Q: What does GGA-PBE give for Ga4Te5S in P1?
A: The ΔH_f is -0.35 eV atom⁻¹.

Q: What does MACE-MPA-0 (machine-learned potential) give for HfTiSn2O8 in P3m1?
A: The ΔH_f is -2.38 eV atom⁻¹.

Q: What does GGA-PBEsol give for gamma-titanium monoaluminide in P4/mmm (remark: doubtful: it includes the strain energy of another functional's geometry)?
A: The ΔH_f is -0.41 eV atom⁻¹.
In experiments on TiAl (P4/mmm), the formation enthalpy is -72.7 kJ/mol, or -0.377 eV per atom.

Task: estimate the r²SCAN result for monoclinic Ti5NbC3N3 in Cm.
Answer: ΔH_f -1.45 eV atom⁻¹

Q: What does GGA-PBE give for monoclinic MgCdZn4O6 in Cm?
A: The ΔH_f is -1.53 eV atom⁻¹.

Task: estimate the GGA-PBEsol result for orthorhombic MoW2Re in Ama2.
Answer: ΔH_f 0.02 eV atom⁻¹

Q: What does PET-OMat-S (machine-learned potential) give for tetragonal Ni3Fe in I4/mmm?
A: The ΔH_f is -0.07 eV atom⁻¹.

Q: What does vdW-DF-cx give for rhombohedral ordered Sc0.8In0.2N in R-3m (remark: doubtful: it includes the strain energy of another functional's geometry)?
A: The ΔH_f is -1.90 eV atom⁻¹.

Task: estimate the r²SCAN result for trigonal HfZr3CN3 in P3m1.
Answer: ΔH_f -1.69 eV atom⁻¹

Task: estimate the PW91 result for β-LiAsSe2.
Answer: ΔH_f -0.58 eV atom⁻¹

Q: What does MACE-MPA-0 (machine-learned potential) give for BN in F-43m?
A: The ΔH_f is -1.27 eV atom⁻¹.
Experimentally, BN (F-43m) has a formation enthalpy of -266.1 kJ/mol (cubic (c-BN), 298 K).

Q: What does revPBE give for rhombohedral Y2AlGaO6 in R-3?
A: The ΔH_f is -2.77 eV atom⁻¹.

Q: What does GGA-PBE give for triclinic Si5C7 in P1?
A: The ΔH_f is 0.70 eV atom⁻¹.

Task: estimate the PET-OMat-S (machine-learned potential) result for NbIrSi in Pnma.
Answer: ΔH_f -0.85 eV atom⁻¹

Task: estimate the PET-MAD-S 1.6 (machine-learned potential) result for orthorhombic NbMoS4 in Pmn21.
Answer: ΔH_f -0.88 eV atom⁻¹

Task: estimate the r²SCAN+D3(BJ) result for a 2D slab of monoclinic Sn2GeSe6 in C2/m (1L nanosheet).
Answer: ΔH_f -0.26 eV atom⁻¹

Task: estimate the PBEsol+D3(BJ) result for a 2D slab of BiSb3O2S4 (remark: doubtful: it includes the strain energy of another functional's geometry).
Answer: ΔH_f -0.53 eV atom⁻¹

Task: estimate the PET-MAD-S 1.6 (machine-learned potential) result for a 2D slab of rhombohedral SnBiSbTe4 in R3m (1L nanosheet) (remark: doubtful: it includes the strain energy of another functional's geometry).
Answer: ΔH_f -0.22 eV atom⁻¹

Q: What does r²SCAN give for orthorhombic ordered Sn0.5Ge0.5O2 in Cmmm (remark: doubtful: it includes the strain energy of another functional's geometry)?
A: The ΔH_f is -1.80 eV atom⁻¹.

Task: estimate the GGA-PBEsol result for rhombohedral MgCdZn2O4 in R3m.
Answer: ΔH_f -1.64 eV atom⁻¹

Q: What does MACE-MPA-0 (machine-learned potential) give for hexagonal BaTiTe3 in P63/mmc?
A: The ΔH_f is -1.11 eV atom⁻¹.

Task: estimate the GGA-PBEsol result for rhombohedral InAlAsSb in R3m.
Answer: ΔH_f -0.14 eV atom⁻¹

Task: estimate the PBE+D3(BJ) result for 3R-niobium(IV) selenide.
Answer: ΔH_f -0.85 eV atom⁻¹

Task: estimate the PET-MAD-S 1.6 (machine-learned potential) result for orthorhombic Ba2PtH6 in Cmce.
Answer: ΔH_f -0.64 eV atom⁻¹